[r²SCAN] Y3Sc2InN6 (P2/m), As substituting for N (next to 2 Sc and 4 Y), 1 in 12: a-axis length = 4.913 angstrom, unit cell dimension b = 4.729 angstrom, c lattice constant = 7.849 angstrom, average nearest-neighbor distance at the 6-coordinate dopant site = 2.600 angstrom, relative change in mean atomic volume = 8.308 %
[r²SCAN] Fe3Ga (Pm-3n, #223), Cr_{Fe} center, substitution level 1/24 (remark: doubtful): a-axis length = 4.627 angstrom, average nearest-neighbor distance at the 14-coordinate dopant site = 2.708 angstrom, relative change in mean atomic volume = 0.475 %
[r²SCAN] Cd2P3I (C2/c), Br substituting for I, 1 in 6: a-axis length = 8.287 angstrom, unit cell dimension b = 9.322 angstrom, c lattice constant = 7.579 angstrom, average nearest-neighbor distance at the 4-coordinate dopant site = 3.058 angstrom, relative change in mean atomic volume = -0.759 %
[r²SCAN] CoAl2TeO8 (Cmmm, #65): a-axis length = 6.136 angstrom, unit cell dimension b = 6.355 angstrom, c lattice constant = 5.802 angstrom
[r²SCAN] ScPt2Sn (P6_3/mmc, #194), Ga_{Sn} center, substitution level 1/8: a-axis length = 4.425 angstrom, c lattice constant = 8.713 angstrom, average nearest-neighbor distance at the 6-coordinate dopant site = 2.597 angstrom, relative change in mean atomic volume = -1.002 %
[r2SCAN+D3(BJ)] ScBi3Sb2Te9 (P3m1): a-axis length = 4.309 angstrom, c lattice constant = 31.20 angstrom
[r²SCAN] ZrTi3C2 (P-3m1), P substituting for C (next to 6 Ti), 1 in 12: a-axis length = 6.302 angstrom, c lattice constant = 5.121 angstrom, average nearest-neighbor distance at the 6-coordinate dopant site = 2.357 angstrom, relative change in mean atomic volume = 2.406 %
[PBEsol] FeCo7Pt8 (C2/m, #12), Ni_{Pt} center (site 4 of 4), substitution level 1/24: a-axis length = 8.247 angstrom, unit cell dimension b = 3.756 angstrom, c lattice constant = 13.42 angstrom, average nearest-neighbor distance at the 12-coordinate dopant site = 2.581 angstrom, relative change in mean atomic volume = -0.772 %
[PBEsol] UCu4Al8 (I4/mmm, #139): a-axis length = 8.743 angstrom, c lattice constant = 5.062 angstrom [expt.: a = 8.763, c = 5.104 Å (CeMn4Al8 type)]
[r²SCAN] In2Al6As7Sb (P3m1, #156): a-axis length = 4.111 angstrom, c lattice constant = 27.26 angstrom
[r2SCAN+D3(BJ)] ScHI2 (R3m): a-axis length = 3.800 angstrom, c lattice constant = 22.75 angstrom, D_calc = 5.251 g/cm^3, mean nearest-neighbour (NN) spacing = 2.584 angstrom, mean interatomic distance between scandium and its 3 nearest neighbouring atoms = 2.194 angstrom
[r²SCAN] La2Zn2AsSbO2 (P4mm, #99), Al_{Zn} center, substitution level 1/8: a-axis length = 4.192 angstrom, c lattice constant = 9.242 angstrom, average nearest-neighbor distance at the 8-coordinate dopant site = 2.810 angstrom, relative change in mean atomic volume = 0.305 %
[r²SCAN] SrZn2Al5 (Immm), Ga substituting for Al (7-fold site), 1 in 20: a-axis length = 4.206 angstrom, unit cell dimension b = 7.265 angstrom, c lattice constant = 10.02 angstrom, average nearest-neighbor distance at the 7-coordinate dopant site = 2.743 angstrom, relative change in mean atomic volume = -0.007 %
[PBEsol] Ga2Al2N3P (Cmm2, #35), Zn_{Al} center, substitution level 1/8: a-axis length = 6.645 angstrom, unit cell dimension b = 6.688 angstrom, c lattice constant = 4.678 angstrom, average nearest-neighbor distance at the 3-coordinate dopant site = 2.064 angstrom, relative change in mean atomic volume = 0.251 %
[HSE06] SrGa2B2O7 (Cmcm, #63): a-axis length = 11.75 angstrom, unit cell dimension b = 8.361 angstrom, c lattice constant = 5.744 angstrom [expt.: a = 11.726, b = 8.374, c = 5.706 Å (single crystal, single-crystal X-ray diffraction, on the paper's own axes)]
[r²SCAN] Mg2Cd5STe6 (Cm, #8): a-axis length = 32.53 angstrom, unit cell dimension b = 4.552 angstrom, c lattice constant = 6.391 angstrom